DFT results

Task: estimate the GGA-PBE result for CoSi2 (I4/mmm).
Answer: Fermi-level density of states 0.293 states/eV per atom, average v$_F$ 6.796 10⁵ m/s, Voigt–Reuss–Hill shear modulus 74.11 GPa, Young's modulus E in the Hill approximation 194.3 GPa, relative energy (fluorite-type polymorph taken as zero) 359.0 meV per atom and Voigt-Reuss-Hill Poisson ratio ν$_{VRH}$ 0.311
In experiments on CoSi2 (Fm-3m), the Young's modulus is 160 GPa.

Q: What does r²SCAN give for Ti$_3$C$_2$Ge (No. 194) (at 4.5 GPa)?
A: The unit-cell edge length a is 3.066 angstrom, the unit cell dimension c is 17.68 angstrom, the density ρ is 5.543 g/cc, the average nearest-neighbor distance ⟨d$_{NN}$⟩ is 2.200 angstrom, the shortest Ge–neighbor distance in the first coordination shell is 2.718 angstrom and the maximum first-shell Ge–neighbour separation r$_{max}$ is 3.066 angstrom.
Experimentally, Ti3C2Ge (P63/mmc) at ambient pressure has a = 3.07, c = 17.76 Å and a density of 5.55 g/cm³ (theoretical density from lattice parameters).

Task: estimate the PET-OMat-S (machine-learned potential) result for Sc$_2$Ta$_2$Al$_3$ (No. 191) ((0001) biaxial strain, ε = -1%).
Answer: volume 18.0 Å3/atom

Q: What does GGA-PBEsol give for hcp Fe (P63/mmc)?
A: The volume is 9.8 Å3/atom.
Experiment gives Fe (Im-3m) a volume of 11.70 Å³/atom (8 K, diffraction).

Task: estimate the TPSS result for ordered Hf$_{0.5}$Zr$_{0.5}$O$_2$ (No. 88).
Answer: CBM effective mass 0.85 m₀

Q: What does GGA-PBE give for GaAlSb2 (P3m1) (-1.5% biaxial strain in the (11-20) plane) (remark: without LO-TO splitting)?
A: The highest optical phonon frequency at Γ is 315 cm^-1.

Q: What does GGA-PBE give for Sr$_4$As$_3$ (No. 220)?
A: The volume is 30.8 Å3/atom.
When Sr4As3 (Pbam) is measured, the volume is 30.46 Å³/atom (diffraction).

Q: What does GGA-PBE give for Ga$_6$Al$_2$NP$_7$ (No. 6) ((100) biaxial strain, ε = -1.6%)?
A: The volume is 19.1 Å3/atom.

Q: What does PBE+D3(BJ) give for TaWAs$_2$Cl$_2$ (No. 187) (at 8 GPa)?
A: The ΔV/V$_0$ is -9.444 %.

Q: What does GGA-PBE give for MgCu$_2$HfO$_4$ (No. 187)?
A: The volume is 12.4 Å3/atom.

Q: What does WC give for fcc Ni?
A: The net magnetization is 0.66 μB per atom.
As measured, Ni (Fm-3m) has a saturation moment per atom of 0.616 μB.

Q: What does Stillinger-Weber (force field) give for HgCdSTe (No. 160) (at 2 GPa)?
A: The volume is 28.0 Å3/atom.

Q: What does LAK give for ordered Ti$_{0.5}$Zr$_{0.5}$O$_2$ (No. 166) (at 9 GPa)?
A: The calculated smallest valence-to-conduction band gap at the same k-point is 2.485 eV.
As measured, Ti0.5Zr0.5O2 (alloy, Pbcn) at ambient pressure has a band gap of 3.65 eV (diffuse reflectance at room temperature).

Q: What does GGA-PBE give for Na2KTe3 (P-62m)?
A: The ΔE$_f$ is -0.73 eV per atom.

Task: estimate the PBE+D3(BJ) result for Tl$_2$La$_2$Sb$_2$O (No. 44).
Answer: electronic DOS in a window of about ±0.2 eV centered on the Fermi energy 0.310 states/eV per atom

Task: estimate the GGA-PBEsol result for AlSb (No. 123) (remark: without LO-TO splitting).
Answer: highest optical phonon frequency at Γ 162 cm^-1
Experimentally, AlSb (F-43m) has a highest zone-centre phonon of 319 cm⁻¹ (infrared reststrahlen reflectivity).

Task: estimate the DFT-LDA result for MnCoPdNi (No. 47) (remark: doubtful).
Answer: average v$_F$ 2.208 10⁵ m/s

Task: estimate the PBEsol0 result for cubic diamond (C) (under uniaxial strain of +4.5% in the [001] direction).
Answer: calculated electronic band gap 5.72 eV
Measurements on unstrained C (diamond, Fd-3m) find a band gap of 5.4 eV (0 K).

Q: What does HSE06@PBE give for thortveitite-type In2Ge2O7 (C2/m) (+1% uniaxial strain along [010])?
A: The calculated electronic band gap is 3.73 eV.
Experimentally, unstrained In2Ge2O7 (C2/m) has a band gap of 4.43 eV.

Q: What does DFT-LDA give for a sheet of SbNbTe4 (+3% uniaxial strain in its plane, at right angles to a shortest lattice vector, other dimensions held)?
A: The calculated electronic band gap is 0.00 eV.

Task: estimate the GGA-PBEsol result for MgMn$_6$Sn$_6$ (No. 191) ((0001) biaxial strain, ε = -0.5%).
Answer: electronic DOS in a window of about ±0.4 eV centered on the Fermi energy 0.607 states/eV per atom, near-E$_F$ spin polarization -28.86 %, largest atomic spin magnetic moment 2.284 μ_B, E$_{strained}$ − E$_{unstrained}$ 0.827 meV per atom and average in-plane normal stress (+ tensile, − compressive) -1.386 GPa
Measurements on unstrained MgMn6Sn6 (P6/mmm) find an ordered moment of 2.32 μB (powder, for Mn, 2 K, neutron diffraction).

Q: What does GGA-PBEsol give for RuIr$_3$Si$_8$ (No. 12)?
A: The ΔE$_f$ is -0.50 eV per atom.

Task: estimate the MACE-MPA-0 (machine-learned potential) result for SrSnNb$_2$O$_6$ (No. 123).
Answer: wavenumber of the lowest-lying optical phonon at the Brillouin zone centre (negative if imaginary) -58.96 cm^-1

Task: estimate the vdW-DF2 result for Mg$_2$Cd (No. 225).
Answer: wavenumber of the lowest-lying optical phonon at the Brillouin zone centre (negative if imaginary) 166.4 cm^-1